{"compound": "C1 N4 Si2", "space_group": "Aea2, #41", "method": "r2SCAN+D4", "minimum energy spacing between the highest and second-highest valence bands near the band edge [eV]": 0.00, "minimum eigenvalue of the hole effective-mass tensor [m₀]": 2.16, "effective hole mass mh* along the direction of largest mass [m₀]": 6.68, "VB1–VB2 splitting at the VBM [eV]": 0.28}
{"compound": "2H-MoSe₂", "method": "r2SCAN+D4", "minimum energy spacing between the highest and second-highest valence bands near the band edge [eV]": 0.29, "minimum eigenvalue of the hole effective-mass tensor [m₀]": 0.78, "effective hole mass mh* along the direction of largest mass [m₀]": 1.21, "VB1–VB2 splitting at the VBM [eV]": 0.96, "hole effective mass averaged in the layer plane [m₀]": 0.78, "experiment": "MoSe2 (P63/mmc): hole mass 0.6 m_e (monolayer, 80 K, micro-ARPES)"}
{"compound": "alpha-Hg₂MoO₄", "space_group": "C2/c, #15", "method": "r2SCAN+D4", "minimum energy spacing between the highest and second-highest valence bands near the band edge [eV]": 0.63, "minimum eigenvalue of the hole effective-mass tensor [m₀]": 0.43, "effective hole mass mh* along the direction of largest mass [m₀]": 1.12, "VB1–VB2 splitting at the VBM [eV]": 0.84, "hole effective mass averaged in the layer plane [m₀]": 0.57}
{"compound": "F2 Fe1 O1 Tl1", "space_group": "P4/mmm, #123", "method": "r2SCAN", "minimum energy spacing between the highest and second-highest valence bands near the band edge [eV]": 0.00}
{"compound": "Bi1 Br1 Cd1 O2", "space_group": "Cmcm, #63", "method": "r2SCAN+D4", "minimum energy spacing between the highest and second-highest valence bands near the band edge [eV]": 0.11, "minimum eigenvalue of the hole effective-mass tensor [m₀]": 0.67, "VB1–VB2 splitting at the VBM [eV]": 0.28}
{"compound": "ilmenite-type MnSnO₃", "method": "r2SCAN+U", "minimum energy spacing between the highest and second-highest valence bands near the band edge [eV]": 0.00, "minimum eigenvalue of the hole effective-mass tensor [m₀]": 2.09, "effective hole mass mh* along the direction of largest mass [m₀]": 6.54, "VB1–VB2 splitting at the VBM [eV]": 0.23, "energy separation between the CBM and the opposite-spin conduction band edge [eV]": 0.00, "energy separation between the VBM and the opposite-spin valence band edge [eV]": 0.00}
{"compound": "Ga1 S1 Si1", "space_group": "R3̄m, #166", "method": "r2SCAN+D4", "minimum energy spacing between the highest and second-highest valence bands near the band edge [eV]": 0.00, "minimum eigenvalue of the hole effective-mass tensor [m₀]": 0.31, "effective hole mass mh* along the direction of largest mass [m₀]": 0.64, "VB1–VB2 splitting at the VBM [eV]": 0.04, "hole effective mass averaged in the layer plane [m₀]": 0.64}
{"compound": "Bi1 Cl2 I4 Sb1", "space_group": "Cm, #8", "method": "r2SCAN+D4", "minimum energy spacing between the highest and second-highest valence bands near the band edge [eV]": 0.29, "minimum eigenvalue of the hole effective-mass tensor [m₀]": 0.49, "effective hole mass mh* along the direction of largest mass [m₀]": 10.77, "VB1–VB2 splitting at the VBM [eV]": 0.62}
{"compound": "Cl1 Cr1 O1", "space_group": "Pmmn, #59", "method": "r2SCAN+U+rVV10", "minimum energy spacing between the highest and second-highest valence bands near the band edge [eV]": 0.45, "minimum eigenvalue of the hole effective-mass tensor [m₀]": 0.58, "effective hole mass mh* along the direction of largest mass [m₀]": 2.67, "VB1–VB2 splitting at the VBM [eV]": 0.68}
{"compound": "CuHgSeBr", "space_group": "Pmma", "method": "r2SCAN+D4", "minimum energy spacing between the highest and second-highest valence bands near the band edge [eV]": 0.00, "minimum eigenvalue of the hole effective-mass tensor [m₀]": 0.93, "effective hole mass mh* along the direction of largest mass [m₀]": 28.25, "VB1–VB2 splitting at the VBM [eV]": 0.15, "average effective mass of the heavier carrier [m₀]": 2.14}
{"compound": "I1 Nb1 Te4", "space_group": "P1̄, #2", "method": "r2SCAN+D4", "minimum energy spacing between the highest and second-highest valence bands near the band edge [eV]": 0.22, "minimum eigenvalue of the hole effective-mass tensor [m₀]": 0.40, "effective hole mass mh* along the direction of largest mass [m₀]": 1.94, "VB1–VB2 splitting at the VBM [eV]": 0.31, "in-plane electron effective mass anisotropy ratio (max/min)": 6.5, "lightest in-plane electron effective mass [m₀]": 0.36}
{"compound": "Cu1 Fe1 La2 O6", "space_group": "R3̄, #148", "method": "r2SCAN+U", "minimum energy spacing between the highest and second-highest valence bands near the band edge [eV]": 0.05, "minimum eigenvalue of the hole effective-mass tensor [m₀]": 0.54, "effective hole mass mh* along the direction of largest mass [m₀]": 0.66, "VB1–VB2 splitting at the VBM [eV]": 0.13}
{"compound": "tetragonal AgI", "space_group": "P4/nmm, #129", "method": "r2SCAN+D4", "minimum energy spacing between the highest and second-highest valence bands near the band edge [eV]": 0.00, "minimum eigenvalue of the hole effective-mass tensor [m₀]": 0.72, "effective hole mass mh* along the direction of largest mass [m₀]": 0.93, "VB1–VB2 splitting at the VBM [eV]": 0.00, "hole effective mass averaged in the layer plane [m₀]": 0.72, "energy separation between the CBM and the opposite-spin conduction band edge [eV]": 0.00}
{"compound": "Cu1 I6 Li1 Zr1", "space_group": "P3, #143", "method": "r2SCAN+D4", "minimum energy spacing between the highest and second-highest valence bands near the band edge [eV]": 0.00, "minimum eigenvalue of the hole effective-mass tensor [m₀]": 0.90, "VB1–VB2 splitting at the VBM [eV]": 0.02, "hole effective mass averaged in the layer plane [m₀]": 0.90}
{"compound": "cubic perovskite TlMnCl₃", "space_group": "Pm3̄m, #221", "method": "r2SCAN+U+rVV10", "minimum energy spacing between the highest and second-highest valence bands near the band edge [eV]": 0.00, "minimum eigenvalue of the hole effective-mass tensor [m₀]": 2.79, "effective hole mass mh* along the direction of largest mass [m₀]": 2.79, "VB1–VB2 splitting at the VBM [eV]": 0.00}
{"compound": "rhombohedral BiI₃", "method": "r2SCAN+D4", "minimum energy spacing between the highest and second-highest valence bands near the band edge [eV]": 0.01, "minimum eigenvalue of the hole effective-mass tensor [m₀]": 2.13, "effective hole mass mh* along the direction of largest mass [m₀]": 2.78, "VB1–VB2 splitting at the VBM [eV]": 0.20, "hole effective mass averaged in the layer plane [m₀]": 2.13}
{"compound": "Br3 Cs1 V1", "space_group": "P6₃/mmc, #194", "method": "r2SCAN+U+rVV10", "minimum energy spacing between the highest and second-highest valence bands near the band edge [eV]": 0.00, "minimum eigenvalue of the hole effective-mass tensor [m₀]": 5.22, "effective hole mass mh* along the direction of largest mass [m₀]": 10.79, "VB1–VB2 splitting at the VBM [eV]": 0.11}
{"compound": "Br1 Hg1", "space_group": "I4/mmm, #139", "method": "r2SCAN+D4", "minimum energy spacing between the highest and second-highest valence bands near the band edge [eV]": 0.43, "minimum eigenvalue of the hole effective-mass tensor [m₀]": 0.70, "effective hole mass mh* along the direction of largest mass [m₀]": 4.59, "VB1–VB2 splitting at the VBM [eV]": 0.75}
{"compound": "I1 Lu1 O1", "space_group": "P4/nmm, #129", "method": "r2SCAN+D4", "minimum energy spacing between the highest and second-highest valence bands near the band edge [eV]": 0.00, "minimum eigenvalue of the hole effective-mass tensor [m₀]": 0.46, "effective hole mass mh* along the direction of largest mass [m₀]": 6.07, "VB1–VB2 splitting at the VBM [eV]": 0.17, "hole effective mass averaged in the layer plane [m₀]": 0.46}
{"compound": "Br2 Nb1 S2", "space_group": "C2/m, #12", "method": "r2SCAN+D4", "minimum energy spacing between the highest and second-highest valence bands near the band edge [eV]": 0.71, "minimum eigenvalue of the hole effective-mass tensor [m₀]": 1.50, "effective hole mass mh* along the direction of largest mass [m₀]": 10.4, "VB1–VB2 splitting at the VBM [eV]": 1.07, "energy separation between the CBM and the opposite-spin conduction band edge [eV]": 0.00, "energy separation between the VBM and the opposite-spin valence band edge [eV]": 0.00}
{"compound": "Hf1 S4 Se2 Zr1", "space_group": "Pm, #6", "method": "r2SCAN+D4", "minimum energy spacing between the highest and second-highest valence bands near the band edge [eV]": 0.31, "minimum eigenvalue of the hole effective-mass tensor [m₀]": 0.66, "VB1–VB2 splitting at the VBM [eV]": 0.34, "average in-plane electron effective mass [m₀]": 0.19}
{"compound": "rhombohedral double perovskite La₂NiMnO₆", "method": "r2SCAN+U", "minimum energy spacing between the highest and second-highest valence bands near the band edge [eV]": 0.02, "minimum eigenvalue of the hole effective-mass tensor [m₀]": 0.92, "effective hole mass mh* along the direction of largest mass [m₀]": 0.95, "VB1–VB2 splitting at the VBM [eV]": 0.09}
{"compound": "BiIBrCl", "space_group": "Pnma", "method": "r2SCAN+D4", "minimum energy spacing between the highest and second-highest valence bands near the band edge [eV]": 0.00, "minimum eigenvalue of the hole effective-mass tensor [m₀]": 1.15, "effective hole mass mh* along the direction of largest mass [m₀]": 2.88, "VB1–VB2 splitting at the VBM [eV]": 0.00, "electron DOS effective mass m*_DOS (limited) [m₀]": 1.70}
{"compound": "Hg2 O4 S1", "space_group": "P2/c, #13", "method": "r2SCAN+D4", "minimum energy spacing between the highest and second-highest valence bands near the band edge [eV]": 0.60, "minimum eigenvalue of the hole effective-mass tensor [m₀]": 0.32, "effective hole mass mh* along the direction of largest mass [m₀]": 1.20, "VB1–VB2 splitting at the VBM [eV]": 0.72}